Calculated properties

Within PBEsol+U, Be4ZnSe5 (space group R3m, #160) is found to have a hole conductivity effective mass (directional harmonic mean) of 0.439 m0.
Pt2CuAg5 (space group I4/mmm, #139) was studied in DFT-PBEsol, where its bulk modulus equals 159 GPa.
Fe2SnGe (space group Fm-3m, #225) (in the unit cell of Fe2AlGe) was studied in PBEsol+SOC, where its total magnetic moment per atom equals 0.0 μB/atom.
Within DFT-HSE06, PdAuIn2 (space group P4/mmm, #123) (remark: doubtful: it includes the strain energy of another functional's geometry) is found to have an E_f of -0.4 eV atom⁻¹.
Within DFT-PBEsol, CdCN2 (space group I-42d, #122) (ε_biax = +1.5% in the (100) plane, all other strains zero) is found to have a strain energy E_s of 3.866 meV atom⁻¹ and an average of the two in-plane principal stresses (tension taken as positive) of 2.431 GPa.
Mg2V2O7 (space group C2/m, #12) (biaxially strained by -0.5% in the (100) plane) was studied in PET-MAD-S 1.6 (machine-learned potential), where its V/N equals 12 Å³/atom. Experiment gives unstrained Mg2V2O7 (P-1) a volume of 12.13 Å³/atom (diffraction).
Within DFT-PBEsol, Mg3RhGa2 (space group Immm, #71) (uniaxial [100] strain of -2%) is found to have an average DOS within approximately ±0.2 eV of the Fermi level of 0.476 states/eV per atom, a strain energy E_s of 0.582 meV atom⁻¹ and a σ (uniaxial, tension positive) of -0.345 GPa.
VSe2 (space group R3m, #160) was studied in r2SCAN+D3(BJ), where its largest single-site spin moment (m_max) equals 1.103 Bohr magnetons.
Ru2Pt3Ag (space group P4/mmm, #123) was studied in MACE-MPA-0 (machine-learned potential), where its lowest q = 0 optical phonon frequency ν_opt (minus sign if imaginary) equals 60.54 1/cm.
Within optB86b-vdW, Zr3C2N (space group P-3m1, #164) is found to have an E_f of -1.4 eV atom⁻¹.
Within PET-OMAD-S (machine-learned potential), InGa5Bi6 (space group P3m1, #156) (biaxially strained by -2% in the (0001) plane) is found to have a lowest q = 0 optical phonon frequency ν_opt (minus sign if imaginary) of 16.90 1/cm.
YAuSi (space group P6_3mc, #186) was studied in OFR2, where its V/N equals 20 Å³/atom. Experimentally, it has a volume of 20.03 Å³/atom (diffraction).
Na2MnSnSTe3 (space group Cm, #8) was studied in DFT-PBEsol (remark: without LO-TO splitting), where its highest Γ-point phonon frequency equals 308 1/cm.
Pb4SiGe3 (space group R3m) was studied in optB88-vdW, where its theoretical VBM–CBM gap equals 0.0 eV.
Within DFT-HSE06, chalcopyrite ZnSiAs2 (space group I-42d, #122) (pressurized to 0.5 GPa) is found to have a theoretical VBM–CBM gap of 1.8 eV. Experiment gives ZnSiAs2 (I-42d) at ambient pressure a band gap of 1.74 eV (experimental pseudodirect gap quoted from Landolt-Börnstein).
BaAu2SiTe3Se (space group P1, #1) was studied in DFT-PBEsol (remark: doubtful: the gap is so narrow that the bands may be inverted), where its electron effective mass equals 0.28 m0.
In2Al2PSb2As (space group C2, #5) was studied in DFT (LDA), where its hole conductivity effective mass (directional harmonic mean) equals 0.138 m0.
Within DFT-HSE06, TiZrTa2Si2 (space group I4mm, #107) is found to have an E_f of -0.7 eV atom⁻¹.
CrNiIrPt (space group Pmmm, #47) was studied in r2SCAN+rVV10, where its total magnetic moment per atom equals 0.7 μB/atom.
K2MgH3F (space group Immm, #71) (pressurized to 1.5 GPa) was studied in r2SCAN+D4, where its static k value equals 6.
Within GAM, Sr2Si3Al5 (space group P-4m2, #115) (in the unit cell of Sr2Ga3Al5) (remark: doubtful) is found to have an average DOS within approximately ±0.2 eV of the Fermi level of 0.418 states/eV per atom.
BaPtAl3 (space group I4mm, #107) (in the unit cell of BaPtSi3) was studied in DFT-r2SCAN, where its average nearest-neighbor distance equals 2.621 angstrom and its first-shell ⟨d⟩ at the Al site equals 2.590 angstrom.
Within DFT-HSE06, Y2Rh (space group R-3m, #166) (in the unit cell of La2Rh) (remark: doubtful: it relaxed to a cell whose proportions differ from the given one's by over 8%) is found to have a lowest q = 0 optical phonon frequency ν_opt (minus sign if imaginary) of 109.0 1/cm.
ZrPtPd2 (space group P4/mmm) was studied in DFT-PBEsol, where its bulk modulus equals 214 GPa.